| formula | space group | functional | computed SOC-corrected minimum direct gap [eV] | expt. |
|---|---|---|---|---|
| Ba5Sb2O2 | P4/mmm | r²SCAN+rVV10 | 0.43 | - |
| RbTlS$_{2}$ | I4/mcm | r²SCAN+rVV10 | 1.77 | - |
| CdAl$_{2}$I$_{8}$ | C2/m | r²SCAN+rVV10 | 2.57 | - |
| RbTlCu2I4 | I222 | r²SCAN+rVV10 | 2.18 | - |
| Rb$_{2}$CaPbBi$_{2}$ | Ibam | r²SCAN+rVV10 | 0.37 | - |
| Cs$_{2}$SrPbBr$_{6}$ | P4/mmm | r²SCAN+rVV10 | 1.58 | - |
| Rb$_{2}$SrMgI$_{6}$ | R$\bar{3}$ | r²SCAN+rVV10 | 3.85 | - |
| Ac$_{2}$UO$_{6}$ | Immm | r2SCAN | 1.82 | - |
| LiLaBiH | P4/nmm | r2SCAN | 0.23 | - |
| BiInF$_{6}$ | R$\bar{3}$ | r2SCAN | 4.74 | - |
| cubic PbHfO3 | Pm-3m | r2SCAN | 2.51 | PbHfO3 (perovskite, Pbam): band gap = 3.4 eV (optical measurement) |
| K$_{2}$BaSb$_{2}$O$_{7}$ | I4/mmm | r2SCAN | 1.16 | - |
| SnTa(PO$_{4}$)$_{3}$ | R3c | r2SCAN | 4.32 | - |
| LaCdSbO | P4/nmm | r2SCAN | 0.90 | - |
| NaBiWMoO$_{8}$ | I$\bar{4}$ | r2SCAN | 3.14 | NaBiWMoO8 (alloy, I41/a): band gap = 3.24 eV (optical absorption) |
| Rb$_{3}$VTeSe$_{3}$ | R3m | r²SCAN+rVV10 | 1.31 | - |